First-principles data

With WC, we obtain for Ba1 O6 Sn1 Zr2 in Amm2, #38 a volume of 15 Å3/atom.
Calculations on Nb2 S5 in P2/m, #10 (at 7.5 gigapascals) with DFT-PBEsol yield a volume of 21 Å3/atom.
With DFT-PBEsol, we obtain for Al5 Rh1 in Amm2, #38 a volume of 15 Å3/atom.
With DFT (LDA), we obtain for ordered Zr₀.₅Hf₀.₅S₂ in Pmmn, #59 a volume of 19 Å3/atom.
Calculations on Cs1 Hf2 In1 O6 in P4/mmm, #123 (at 6 gigapascals) with MACE-MPA-0 (machine-learned potential) yield a volume of 14 Å3/atom.
With PET-OMat-S+D3(BJ) (machine-learned potential), we obtain for cubic CsO₄Cl a volume of 21 Å3/atom. Experiment gives it a volume of 21.01 Å³/atom (diffraction).
Calculations on trigonal tellurium with DFT (LDA) yield a volume of 32 Å3/atom. As measured, Te (P3121) has a volume of 33.94 Å³/atom (diffraction).
With DFT-PBE, we obtain for ordered Hf₀.₃₇₅Ti₀.₆₂₅N in Pmmm, #47 a volume of 11 Å3/atom.
With DFT-PBEsol, we obtain for ordered Na₀.₇₅Li₀.₂₅S in P-6m2, #187 (under uniaxial strain of -3% in the [0001] direction) a volume of 20 Å3/atom.
With DFT-PBE, we obtain for ordered Ba₀.₅Sr₀.₅TiS₃ in P-6m2, #187 a volume of 23 Å3/atom.
With PET-OMat-S (machine-learned potential), we obtain for BaSb2 in P21/m a volume of 36 Å3/atom.
Calculations on Co2 Ni1 Si6 in I4/mmm, #139 (+1.6% (110) biaxial strain) with vdW-DF2 yield a volume of 14 Å3/atom.
With DFT-r2SCAN, we obtain for Cs2AuSbI6 in P4/mmm a volume of 43 Å3/atom.
With GFN1-xTB (tight binding), we obtain for ordered Sn₀.₂₅Si₀.₇₅ in R3m, #160 a volume of 24 Å3/atom.
With DFT-PBEsol, we obtain for LaAgOTe in P3m1 a volume of 25 Å3/atom.
Calculations on CoAgTe4 in P2/m (+1.5% biaxial strain in the (001) plane) with rev-vdW-DF2 yield a volume of 25 Å3/atom.
Calculations on Ni1 P4 Pb3 in I-42m, #121 (at 4 gigapascals) with DFT-PBE yield a volume of 24 Å3/atom.
With DFT-PBEsol, we obtain for pyrite-type ruthenium disulfide in Pa-3, #205 a volume of 14 Å3/atom. Experiment gives RuS2 (Pa-3) a volume of 14.72 Å³/atom (diffraction).
Calculations on Co1 Mn2 Ni1 in Pmmm, #47 (-1% (001) biaxial strain) with PET-OMat-S (machine-learned potential) yield a volume of 10 Å3/atom.
With rVV10, we obtain for Al1 B2 N2 Sb1 in Cm, #8 a volume of 16 Å3/atom.
With DFT (LDA), we obtain for Si4 Ta1 Ti1 Zr2 in Pmm2, #25 a volume of 16 Å3/atom.
Calculations on ordered Ge₀.₂₅Si₀.₇₅O₂ in Cmmm, #65 (-1.6% (001) biaxial strain) with DFT (LDA) yield a volume of 8 Å3/atom.
With PW91, we obtain for Mn1 O2 S2 Ta1 in Pm, #6 (at 8 gigapascals) (remark: doubtful) a volume of 14 Å3/atom.
With DFT-PBE, we obtain for silver bismuthate in R-3, #148 a volume of 15 Å3/atom. As measured, it has a volume of 14.81 Å³/atom (diffraction).